{"compound": "scheelite-type WBaO4", "system": "initially I41/a", "experiment": "bulk modulus = 57 GPa", "method": "PBEsol", "bulk modulus [GPa]": 63}
{"compound": "AgYSrSSe2", "space_group": "Cmcm", "method": "PBEsol", "bulk modulus [GPa]": 56}
{"compound": "Ga5NP4", "space_group": "Imm2", "method": "PBEsol", "bulk modulus [GPa]": 95}
{"compound": "TiRuCu", "space_group": "I4mm", "method": "PET-MAD-S 1.6 (machine-learned potential)", "bulk modulus [GPa]": 161}
{"compound": "Ga3B2As4Sb", "space_group": "R3m", "method": "PET-OMat-S+D3(BJ) (machine-learned potential)", "bulk modulus [GPa]": 81}
{"compound": "Al2Ag2Se3S", "space_group": "C2", "method": "LDA", "bulk modulus [GPa]": 53}
{"compound": "PtNb2Ta2", "space_group": "Cm", "method": "PET-OMat-S (machine-learned potential)", "bulk modulus [GPa]": 197}
{"compound": "RhLaBN", "space_group": "P4/nmm", "method": "MACE-MPA-0 (machine-learned potential)", "bulk modulus [GPa]": 148}
{"compound": "WAs2", "space_group": "P63/mmc", "method": "HSE12s", "bulk modulus [GPa]": 132}
{"compound": "scheelite-type MoBaO4", "space_group": "I41/a", "experiment": "bulk modulus = 56 GPa (scheelite, high-pressure synchrotron powder X-ray diffraction)", "method": "PBEsol", "bulk modulus [GPa]": 64}
{"compound": "NaGeAs", "space_group": "P63mc", "method": "PET-OMat-S (machine-learned potential)", "bulk modulus [GPa]": 33}
{"compound": "MgBa2S2BrCl", "space_group": "I4mm", "method": "PBEsol", "bulk modulus [GPa]": 40}
{"compound": "GaLuY3B3", "space_group": "Cm", "method": "PBEsol", "bulk modulus [GPa]": 77}
{"compound": "Y2SiTe", "space_group": "P4/mmm", "method": "HSE06", "bulk modulus [GPa]": 69}
{"compound": "SnSrTl2Te4", "space_group": "I-42m", "method": "PBEsol", "bulk modulus [GPa]": 24}
{"compound": "AlCuBr4", "space_group": "I-4", "method": "SOGGA", "bulk modulus [GPa]": 9}
{"compound": "In4SbAs3", "space_group": "Pm-3m", "method": "r²SCAN", "bulk modulus [GPa]": 67}
{"compound": "TaSbO5", "space_group": "P4/nmm", "method": "MACE-MPA-0 (machine-learned potential)", "bulk modulus [GPa]": 118}
{"compound": "V4Ta2ZrHfGe4", "space_group": "I4mm", "method": "HSE06", "bulk modulus [GPa]": 187}
{"compound": "Sc2CrN3", "space_group": "I4/mmm", "method": "PBEsol", "remark": "not the ground state", "bulk modulus [GPa]": 218}
{"compound": "Ag2Al", "space_group": "Fm-3m", "method": "PBEsol", "bulk modulus [GPa]": 87}
{"compound": "Zn3MgSTe3", "space_group": "Amm2", "method": "PET-OMat-S (machine-learned potential)", "bulk modulus [GPa]": 42}
{"compound": "CdAt2", "space_group": "P42/nmc", "method": "LDA", "bulk modulus [GPa]": 17}
{"compound": "PbCoTi2", "space_group": "F-43m", "method": "EAM (force field)", "bulk modulus [GPa]": 117}
{"compound": "Al2Ga3P3As2", "space_group": "R3m", "method": "PET-OMAD-S (machine-learned potential)", "bulk modulus [GPa]": 74}
{"compound": "TaNbAg3", "space_group": "Cmcm", "method": "PET-OMAD-S (machine-learned potential)", "bulk modulus [GPa]": 146}
{"compound": "AlScBa2O5", "space_group": "Imma", "method": "PBEsol", "bulk modulus [GPa]": 118}
{"compound": "NiTlF6", "space_group": "R-3", "method": "PET-OMat-S (machine-learned potential)", "bulk modulus [GPa]": 31}
{"compound": "GdOH", "space_group": "P4/nmm", "method": "r²SCAN", "bulk modulus [GPa]": 140}
{"compound": "CrSi", "space_group": "P213", "method": "PET-OMAD-S (machine-learned potential)", "bulk modulus [GPa]": 206}
{"compound": "Sn4Cu3", "space_group": "C2/m", "method": "PET-OMat-S (machine-learned potential)", "bulk modulus [GPa]": 68}
{"compound": "NbVZrN3", "space_group": "P3m1", "method": "PBEsol", "bulk modulus [GPa]": 306}